{"compound": "WMnRaO₆", "space_group": "P312", "system": "under 6 GPa pressure", "method": "HSE06", "cell parameter a [angstrom]": 5.072, "c [angstrom]": 5.705, "density ρ [g/cm^3]": 7.328, "average nearest-neighbour interatomic distance [angstrom]": 1.973, "average W-site bond length (6 nearest neighbors) [angstrom]": 1.905}
{"compound": "KNbO3", "space_group": "P4mm", "system": "+2% biaxial strain in the (110) plane", "method": "HSE06", "cell parameter a [angstrom]": 3.973, "c [angstrom]": 4.216, "density ρ [g/cm^3]": 4.494, "average nearest-neighbour interatomic distance [angstrom]": 2.077, "shortest Nb nearest-neighbour distance [angstrom]": 1.806, "distance from Nb to its farthest first-shell neighbor [angstrom]": 2.410, "experiment": "unstrained KNbO3 (orthorhombic, Amm2): density = 4.617 g/cm³; unstrained KNbO3 (tetragonal, P4mm): a = 3.997, c = 4.063 Å"}
{"compound": "Si₅C", "space_group": "P2/m", "system": "under biaxial strain of -2.25% in the (001) plane", "method": "r2SCAN", "cell parameter a [angstrom]": 6.129, "b [angstrom]": 3.491, "c [angstrom]": 8.914, "density ρ [g/cm^3]": 2.654, "average nearest-neighbour interatomic distance [angstrom]": 2.068, "shortest C nearest-neighbour distance [angstrom]": 1.632}
{"compound": "LiYbAg2Sb2", "space_group": "P-3m1", "system": "-1.5% biaxial strain in the (0001) plane", "method": "r2SCAN", "cell parameter a [angstrom]": 4.521, "c [angstrom]": 7.408, "density ρ [g/cm^3]": 8.097, "average nearest-neighbour interatomic distance [angstrom]": 2.846, "shortest Li nearest-neighbour distance [angstrom]": 2.787, "distance from Li to its farthest first-shell neighbor [angstrom]": 2.787}
{"compound": "CdMn₃TeO₈", "space_group": "Fdd2", "method": "PBE+U", "cell parameter a [angstrom]": 5.517, "b [angstrom]": 10.26, "c [angstrom]": 24.85}
{"compound": "ZnAg₂SiSSe₃", "space_group": "Cm", "method": "r2SCAN", "cell parameter a [angstrom]": 10.84, "b [angstrom]": 8.240, "c [angstrom]": 8.355, "density ρ [g/cm^3]": 5.148, "average nearest-neighbour interatomic distance [angstrom]": 2.331, "β (conventional cell) [degrees]": 90.61}
{"compound": "NiZrGe", "space_group": "Pnma", "method": "r2SCAN", "cell parameter a [angstrom]": 6.560, "b [angstrom]": 3.880, "c [angstrom]": 7.327, "density ρ [g/cm^3]": 7.927, "average nearest-neighbour interatomic distance [angstrom]": 2.520, "shortest Ni nearest-neighbour distance [angstrom]": 2.404, "experiment": "a = 6.553, b = 3.883, c = 7.36 Å (quoted from experiment, on the paper's own axes)"}
{"compound": "Bi₂FeO₆", "space_group": "Pnnm", "system": "under 10 GPa pressure", "method": "r2SCAN", "cell parameter a [angstrom]": 5.367, "b [angstrom]": 4.968, "c [angstrom]": 8.578, "density ρ [g/cm^3]": 8.272, "average nearest-neighbour interatomic distance [angstrom]": 1.917, "shortest Bi nearest-neighbour distance [angstrom]": 2.129}
{"compound": "ZnCu₂SiSe₄", "space_group": "Pmn2₁", "system": "under biaxial strain of -1% in the (010) plane", "method": "HSE06", "cell parameter a [angstrom]": 7.692, "b [angstrom]": 6.893, "c [angstrom]": 6.415, "density ρ [g/cm^3]": 5.238, "average nearest-neighbour interatomic distance [angstrom]": 2.335, "shortest Zn nearest-neighbour distance [angstrom]": 2.440, "experiment": "ZnCu2SiSe4 (Pmn21): a = 7.83, b = 6.737, c = 6.449 Å (295 K, X-ray powder diffraction, on the paper's own axes); unstrained ZnCu2SiSe4 (orthorhombic, Pmn21): density = 5.22 g/cm³ (experimental density)"}
{"compound": "C₁₂H₁₂CrO₆", "space_group": "R3", "method": "r2SCAN+D3(BJ)", "cell parameter a [angstrom]": 12.35, "density ρ [g/cm^3]": 1.690, "average nearest-neighbour interatomic distance [angstrom]": 1.136, "shortest H nearest-neighbour distance [angstrom]": 0.985, "distance from H to its farthest first-shell neighbor [angstrom]": 1.094, "experiment": "a = 12.698, c = 6.858 Å (293 K, diffraction)"}
{"compound": "Si₃C₂Ge", "space_group": "C222", "system": "under 3 GPa pressure", "method": "r2SCAN", "cell parameter a [angstrom]": 4.703, "b [angstrom]": 14.07, "c [angstrom]": 4.743, "density ρ [g/cm^3]": 3.829, "average nearest-neighbour interatomic distance [angstrom]": 1.992, "shortest Ge nearest-neighbour distance [angstrom]": 2.237}
{"compound": "ZrMn2Pd9", "space_group": "P4/mmm", "method": "PBEsol", "cell parameter a [angstrom]": 3.904, "c [angstrom]": 11.62, "density ρ [g/cm^3]": 10.86, "average nearest-neighbour interatomic distance [angstrom]": 2.725}